Compound & Symmetry & System & Theory & Remark & Result & observed \\
\hline
trigonal KLi2LaP2 & P-3m1, No. 164 & - & DFT-PBEsol & - & elastic stiffness c13 17.35 GPa; elastic stiffness c33 44.62 GPa; elastic stiffness c44 22.49 GPa; VRH Poisson's ratio 0.181; longitudinal acoustic velocity (polycrystalline average) 4.828 km s⁻¹; isotropic aggregate VS 3.013 km s⁻¹ & - \\
orthorhombic W2Ru3Ir3 & Amm2, No. 38 & - & DFT-r2SCAN & - & electronic DOS in a window of about ±0.2 eV centered on the Fermi energy 0.470 states/eV per atom & - \\
CdHg2Zn2Te5 & R3m & - & r²SCAN+D3(BJ) & - & calculated smallest valence-to-conduction band gap at the same k-point 0.518 eV & - \\
hexagonal VTiGe & P-62m, No. 189 & - & r²SCAN+rVV10 & doubtful: it includes the strain energy of another functional's geometry & formation enthalpy -0.42 eV/atom & - \\
face-centered cubic elemental lead & - & - & DFT (LDA) & - & electronic DOS in a window of about ±0.4 eV centered on the Fermi energy 0.472 states/eV per atom; VRH shear modulus G 12.85 GPa; E_Hill 35.64 GPa; elastic stiffness c11 60.35 GPa; elastic stiffness c12 48.54 GPa; elastic stiffness c44 21.47 GPa & shear modulus = 5.59 GPa (cast), Young's modulus = 16 GPa (thin rod), C11 = 49.66 GPa (fcc, single crystal, 296 K, adiabatic), C12 = 40.3 GPa (single crystal, 298 K), C44 = 14.4 GPa (single crystal, 293 K, adiabatic, vibrating rod resonance) \\
LiAg2Ga3O6 & C2/m & - & DFT-r2SCAN & - & atomic volume 11.6 A^3/atom & - \\
SrCa3Te3S & Amm2 & - & DFT-PBEsol & - & mean clamped-ion dielectric constant 6.434; orientationally averaged refractive index in the long-wavelength limit 2.537 & - \\
tetragonal CaAuGa6 & P4/mmm, No. 123 & - & MACE-MPA-0 (machine-learned potential) & - & atomic volume 20.5 A^3/atom & - \\
HfMo2Si2C5 & P3m1 & - & DFT-r2SCAN & - & electronic DOS in a window of about ±0.2 eV centered on the Fermi energy 0.352 states/eV per atom & - \\
tetragonal HfScCu & P4/mmm, No. 123 & - & PET-OMat-S (machine-learned potential) & - & atomic volume 19.0 A^3/atom & - \\
orthorhombic Rb2TlI3 & Immm, No. 71 & - & HISS+SOC & - & B0 12 GPa & - \\
Rh3Zn & P4/mmm & on the lattice of Cu3Zn & LDA (VWN) & - & calculated bandgap 0.00 eV & - \\
tetragonal CSi4 & I-4m2, No. 119 & - & DFT (LDA) & - & calculated bandgap 0.00 eV & Si0.8C0.2 (alloy, amorphous): band gap = 2.0 eV (film, plasma-deposited from SiH4 and C2H4) \\
Fr2K2OCl2 & I4/mmm & - & DFT-PBEsol & - & me* 0.34 m_0 & - \\
rhombohedral germanium(II) selenide & R3m, No. 160 & - & PET-OMAD-S (machine-learned potential) & - & atomic volume 22.0 A^3/atom & GeSe (Pnma): volume = 22.57 Å³/atom (diffraction) \\
FePdAl2 & P4/mmm & - & DFT (LDA) & - & lowest Γ-point phonon frequency excluding acoustic modes (imaginary reported as negative) 149.9 cm-1 & - \\
cubic VMn3 & Pm-3m, No. 221 & - & DFT-PBEsol & - & electronic DOS in a window of about ±0.2 eV centered on the Fermi energy 1.474 states/eV per atom; Fermi-surface average of vF 3.637 10⁵ m/s & - \\
hexagonal Ba2Ga3Si & P-6m2, No. 187 & - & PET-OMAD-S (machine-learned potential) & without LO-TO splitting & highest Γ-point phonon frequency 316 cm-1 & - \\
hexagonal ZrAuGa & P63mc, No. 186 & - & HSEsol & - & atomic volume 18.1 A^3/atom & - \\
tetragonal ZrAg5Ga & P4/mmm, No. 123 & - & SevenNet-0 (machine-learned potential) & - & VRH shear modulus G 16.43 GPa; E_Hill 46.33 GPa; elastic stiffness c11 97.28 GPa; elastic stiffness c12 82.25 GPa; elastic stiffness c13 77.43 GPa; elastic stiffness c33 100.2 GPa & - \\
hexagonal Y3Al4Ge2 & P-62m, No. 189 & - & DFT-r2SCAN & - & electronic DOS in a window of about ±0.2 eV centered on the Fermi energy 0.410 states/eV per atom & - \\
orthorhombic Hf3RuN4 & Cmmm, No. 65 & - & MACE-MPA-0 (machine-learned potential) & - & formation enthalpy -1.27 eV/atom & - \\
ceria (ceric oxide) & Fm-3m, No. 225 & - & LDA+U & without LO-TO splitting & highest Γ-point phonon frequency 460 cm-1 & highest zone-centre phonon = 464 cm⁻¹ (cubic fluorite, ceramic, 300 K, Raman scattering) \\
Ba2ZrPdO6 & Fm-3m & - & DFT-PBEsol & - & VRH Poisson's ratio 0.259; longitudinal acoustic velocity (polycrystalline average) 6.490 km s⁻¹; isotropic aggregate VS 3.702 km s⁻¹; Debye temperature derived from elastic moduli 515.0 K & - \\
B2 iron monosilicide & - & (110) biaxial strain, ε∥ = +2%, ε⊥ = 0 & HSE12s & - & calculated bandgap 0.00 eV & unstrained FeSi (cubic, P213): band gap = 0.06 eV (single crystal, electrical resistivity) \\
triclinic NaHgBiBr3Cl3 & P1, No. 1 & - & DFT-r2SCAN & - & formation enthalpy -1.15 eV/atom & - \\
tetragonal anhydrous magnesium sulfate & I-4, No. 82 & uniaxial strain ∥ [001]: +1% & HSE06+BSE & - & ground-state direct-exciton binding energy 2.026 eV; n at 589 nm including e–h interaction 1.492 & unstrained MgSO4 (rhombic): refractive index = 1.56 (at 589 nm) \\
monoclinic SiGe5N8 & Cc, No. 9 & - & DFT-PBEsol & - & atomic volume 12.1 A^3/atom & - \\
trigonal MgCd3Hg2S6 & P3m1, No. 156 & - & B3LYP & - & calculated smallest valence-to-conduction band gap at the same k-point 1.501 eV & - \\
K2MgSnSe4 & I-4 & - & rMGGAC & - & calculated bandgap 3.07 eV & - \\
β-molybdenum monoboride & Cmcm, No. 63 & (001)-plane biaxial strain: +0.8% & DFT-HSE06 & - & lowest Γ-point phonon frequency excluding acoustic modes (imaginary reported as negative) 191.8 cm-1 & - \\
Ca3Zn & Pm-3m & on the lattice of Ca3Mg & r²SCAN-L & doubtful & Fermi-surface average of vF 3.382 10⁵ m/s & - \\